First-principles data

- rhombohedral NiAgAl$_2$ in #160, biaxial ε$_∥$ = +1.5%, (0001) plane: MACE-MPA-0 (machine-learned potential) energy relative to the unstrained cell 3.355 meV/atom, mean in-plane stress, positive in tension 2.304 GPa
- cubic monocalcium silicate perovskite: DFT (r2SCAN) volume 9.1 Å³/atom; vs experiment: CaSiO3 (P-1): volume 13.26 Å³/atom (diffraction)